Compound; Space group; Functional; Volume [Å³ per atom]; experiment
HfZrTiPd₄P₄; Pm; r²SCAN; 16.2; -
C₉H₇IN₂O; P1̄; r²SCAN+rVV10; 11.4; volume 11.91 Å³/atom (120 K, diffraction)